DFT results

VNbTi2O8F2 [#8] was studied in PET-OMAD-S (machine-learned potential) (remark: without LO-TO splitting), where its ω_max(Γ) equals 989 cm⁻¹.
Within DFT-HSE06, MoAlGe [I4mm] is found to have a mean atomic volume of 14.9 Å^3/atom.
FeZrS2 [#51] was studied in SevenNet-l3i5 (machine-learned potential) (remark: not the ground state), where its isotropic shear modulus μ (Hill approximation) equals 39.89 GPa, its Hill-averaged Young's modulus equals 105.2 GPa, its VRH Poisson's ratio equals 0.319, its polycrystalline longitudinal elastic wave velocity v_l equals 5.393 km/s, its transverse acoustic velocity v_T in polycrystalline form equals 2.781 km/s and its Debye temperature from elastic constants equals 360.6 K.
InBiTe3 [#160] was studied in SCAN+rVV10, where its mean atomic volume equals 32.8 Å^3/atom.
Within DFT-PBEsol, Hg2Mn2SeTe3 [#8] (remark: doubtful: it relaxed to a cell whose proportions differ from the given one's by over 8%) is found to have an E_form of -0.04 eV/atom.
CuNbO3 [P21/c] (+1% biaxial strain in the (001) plane) was studied in DFT-r2SCAN, where its longest center-to-vertex distance in the O coordination polyhedron equals 2.136 angstrom and its relative change in the (001) interplanar spacing equals -1.317 %.
AlAuSc [#189] was studied in HSE12s, where its mean atomic volume equals 18.4 Å^3/atom.
Ta5Ti2 [#139] (under biaxial strain of -3.6% in the (100) plane, other dimensions fixed) was studied in PET-OMAD-S (machine-learned potential), where its E_strained − E_unstrained equals 47.87 meV per atom and its direction-averaged in-plane stress σ_ip (positive for tension) equals -13.45 GPa.
Ag2Mn3 [#139] was studied in DFT-HSE06, where its mean atomic volume equals 17.9 Å^3/atom.
Within GW (G0W0@PBE), C6H6BFO2 [#14] is found to have a theoretical lowest direct band-gap energy E_dir of 6.423 eV.
Ni4HfS4 [#121] was studied in SevenNet-l3i5 (machine-learned potential), where its lowest ω_opt(Γ) (< 0 if imaginary) equals 36.49 cm⁻¹.
TiMoCo6 [Fm-3m] was studied in DFT-PBEsol, where its mean atomic volume equals 11.0 Å^3/atom.
Within MACE-MPA-0 (machine-learned potential), Pd5Mn [#38] is found to have a mean atomic volume of 15.5 Å^3/atom.
MnTe [I4/m] (on the lattice of NiTe) was studied in DFT-PBEsol, where its theoretical band gap equals 0.00 eV. When unstrained MnTe (hexagonal, P63/mmc) is measured, the optical gap is 1.35 eV (80 K, optical absorption).
Within DFT-PBEsol, In4GaYN6 [P3] is found to have a mean atomic volume of 15.0 Å^3/atom.
Within DFT-r2SCAN, Cu5Pt2Co [#139] is found to have a mass density of 12.73 g/cm^3, an average distance from each atom to its closest neighbor of 2.500 angstrom, a lattice constant a of 4.134 angstrom, a cell parameter along the c axis of 11.70 angstrom and an average of the 12 shortest interatomic distances from the Cu site of 2.640 angstrom.
Within PET-OMAD-S (machine-learned potential), ordered Ta0.5Nb0.5Rh3 [#123] is found to have a B_0 of 259 GPa.
Pb5Cd3O8 [#8] was studied in DFT-r2SCAN, where its theoretical lowest direct band-gap energy E_dir equals 1.897 eV.
B2 RuV was studied in HISS, where its mean atomic volume equals 13.0 Å^3/atom. As measured, it has a volume of 13.37 Å³/atom (diffraction).
Within DFT (LDA), SnCo4 [#166] is found to have a net magnetization of 1.20 μB per atom.
MnN2Se2 [#164] was studied in DFT (LDA), where its net magnetization equals 0.53 μB per atom.
WSn3Se8 [P3m1] was studied in r2SCAN+rVV10, where its mass density equals 6.462 g/cm^3, its average distance from each atom to its closest neighbor equals 2.668 angstrom, its lattice constant a equals 3.728 angstrom, its cell parameter along the c axis equals 25.01 angstrom and its average of the 6 shortest interatomic distances from the W site equals 2.607 angstrom.
Ni2RhIr7 [#156] (under uniaxial strain of +1.5% in the [0001] direction) was studied in DFT-PBEsol, where its mean atomic volume equals 13.5 Å^3/atom.
In2Sr [#191] was studied in DFT-PBEsol, where its mass density equals 6.093 g/cm^3, its average distance from each atom to its closest neighbor equals 3.105 angstrom, its lattice constant a equals 5.027 angstrom, its cell parameter along the c axis equals 3.951 angstrom and its average of the 3 shortest interatomic distances from the In site equals 2.902 angstrom.
Within PBEsol+DMFT, BiMn2Na3O6 [#5] ((001)-plane biaxial strain: +0.75%) is found to have a largest long-lived d-shell local moment in the paramagnetic state of 3.916 μ_B and a max. d-shell μ_inst of 3.987 μ_B.
Kr [#194] (under 8 GPa pressure) was studied in HSE06+D3, where its theoretical lowest direct band-gap energy E_dir equals 9.307 eV and its ΔH relative to FCC equals -0.13 meV per atom. Experimentally, Kr (solid, Fm-3m) at ambient pressure has a band gap of 11.7 eV (from Wannier series limit, n=2 and 3 lines, optical exciton series).
CaAg2 [P6/mmm] was studied in DFT-r2SCAN, where its B_0 equals 48 GPa.
Within PET-MAD-S 1.6 (machine-learned potential), Al7PAs6 [#160] ((0001)-plane biaxial strain: +2%) is found to have an E_strained − E_unstrained of 8.897 meV per atom and a direction-averaged in-plane stress σ_ip (positive for tension) of 3.023 GPa.
Within PET-OMAD-S (machine-learned potential), B7N2P3As2 [#160] is found to have a C44 of 126.7 GPa, a VRH Poisson's ratio of 0.236, a Vickers hardness (empirical model) of 16.97 GPa, a polycrystalline longitudinal elastic wave velocity v_l of 9.142 km/s, a transverse acoustic velocity v_T in polycrystalline form of 5.370 km/s and a Debye temperature from elastic constants of 808.1 K.
MgGa2Se2S2 [C2] (on the lattice of MgAl2Se2S2) was studied in DFT-r2SCAN, where its electron effective mass equals 0.21 m_e.
NiRuF6 [#148] was studied in MACE-MPA-0 (machine-learned potential) (remark: without LO-TO splitting), where its ω_max(Γ) equals 589 cm⁻¹.
Cr2HfVN4 [R3m] was studied in SevenNet-l3i5 (machine-learned potential), where its B_0 equals 313 GPa.